First-principles data

Calculations on BaAu4Bi2 (#166) (under biaxial strain of +1% in the (0001) plane) with DFT (PBE) yield an atomic volume of 28 Å3/atom.
With DFT (PBEsol), we obtain for Ta2O5 (tantalum pentoxide) (#25) (uniaxially strained by +0.5% along [001]) an atomic volume of 12 Å3/atom. When unstrained Ta2O5 (Pmmm) is measured, the volume is 12.73 Å³/atom (diffraction).
With PET-OMat-S (machine-learned potential), we obtain for HfTaNbC3 (#164) (P-3m1-type order, 33% pairs of dissimilar atoms) an atomic volume of 12 Å3/atom.
Calculations on HfTiGe2 (#51) (under biaxial strain of -0.75% in the (001) plane) with MACE-MPA-0 (machine-learned potential) (remark: doubtful) yield an atomic volume of 17 Å3/atom.
Calculations on WMoSe4 (#187) (under biaxial strain of +2% in the (0001) plane) with rev-vdW-DF2 yield an atomic volume of 21 Å3/atom.
Calculations on chalcopyrite silver aluminum telluride with DFT (LDA) yield an atomic volume of 29 Å3/atom. In experiments on it, the volume is 29.31 Å³/atom (diffraction).
Calculations on Ba2FeVO6 (Pmm2) (-2.4% uniaxial strain along [100]) with MACE-MPA-0 (machine-learned potential) yield an atomic volume of 13 Å3/atom.
Calculations on CSi2 (#12) with DFT (PBE) yield an atomic volume of 13 Å3/atom.
With DFT (PBEsol), we obtain for In3AlP4 (#25) an atomic volume of 24 Å3/atom.
With DFT (PBEsol), we obtain for In2GaP3 (#44) (uniaxially strained by +0.8% along [010]) an atomic volume of 24 Å3/atom.
With MEAM (force field), we obtain for AlN (aluminum nitride) (under biaxial strain of +1.6% in the (10-10) plane) an atomic volume of 11 Å3/atom. As measured, unstrained AlN (P63mc) has a volume of 10.43 Å³/atom (diffraction).
With DFT (r2SCAN), we obtain for Cd3Hg3Zn2Se8 (#35) (under biaxial strain of +0.8% in the (001) plane) an atomic volume of 28 Å3/atom.